First-principles data

Formula; Symmetry; System; Theory; Remark; Calculated bandgap energy [eV]; observed
CdPb2SnTe4; P2/m; -; AM05; -; 0.00; -
BaSeI; Immm; -; r²SCAN; -; 2.44; -
Hf2ZrSe2Te4; P3m1; -1.6% uniaxial strain along [11-20]; r²SCAN+D3(BJ); -; 0.00; -
Si2GeSn; R3m; +0.8% biaxial strain in the (0001) plane; AM05; -; 0.00; -
B5N3P2; Imm2; -; HSE06; -; 0.99; -
Cu2In2SO3; Cm; -; optPBE-vdW; -; 0.26; -
ZrMoSe3Te; P3m1; at 4 GPa; BEEF-vdW; -; 0.00; -
Ca3SeC3; Cmmm; +1.5% uniaxial strain along [010], other dimensions held; rSCAN; -; 0.55; -
Mg2ZnO3; P-6m2; -1% biaxial strain in the (0001) plane; r²SCAN; -; 2.56; -
CaTlSbBr2Cl4; C2; -; HSE06; -; 3.65; -
Ta2NbWMo2; Cmmm; -; HSE12s; -; 0.00; -
KAuSe; Pnma; -; r²SCAN; -; 2.28; -
aluminum nitride; Fm-3m; +2.4% shear strain between [110] and [001]; HSE06; -; 5.78; unstrained AlN (wurtzite, P63mc): band gap 5.9 eV (300 K)
TaNbWSi6; P2; -; BEEF-vdW; -; 0.00; -
Ag2La3In; P4/mmm; on the lattice of Mg2La3In; HSE06; -; 0.00; -
AuCuInGaTe3Se; P1; -; HSE06; doubtful: this method may have relaxed the cell to another structure than the given one; 0.72; -
InAl3P3Sb; P3m1; -; r²SCAN; -; 0.78; -
cubic barium fluoride; -; -3% biaxial strain in the (001) plane; PBE0; -; 9.70; unstrained BaF2 (Fm-3m): band gap 10.6 eV (probably a direct gap, at 298 K, by two-photon absorption)
Mg2LaNbO6; I4/m; -; MN12-SX; -; 2.80; -
MgCd2Zn3Se6; Pmm2; -; LDA; -; 1.02; -
Nb2AlC; R-3m; +3% biaxial strain in the (0001) plane; HSE06; -; 0.00; unstrained Nb2AlC (P63/mmc): band gap 0 eV (a metal, no gap)
Au4SrAs2; R-3m; -; MN15-L; -; 0.00; -
L12 TiIr3; Pm-3m; +2% biaxial strain in the (111) plane; HSE06; -; 0.00; -
Mg5CdTe6; P31m; -; M05-2X; -; 5.17; -